First-principles data

Q: What does LAK give for rock-salt TaC (Fm-3m)?
A: The isotropic shear modulus is 233 GPa, the isotropic Young's modulus is 568 GPa, the isotropic Poisson's ratio is 0.218, the elastic constant C11 is 745 GPa, the elastic constant C12 is 131 GPa and the elastic constant C13 is 131 GPa.
In the lab, it shows a shear modulus of 216 GPa (room-temperature experiment of Brown et al. 1966), a Young's modulus of 560 GPa, a Poisson's ratio of 0.24 (experiment of Brown et al. 1966), a C11 of 595 GPa (B1, single crystal, ultrasonics) and a C12 of 150 GPa (B1, single crystal, neutron data).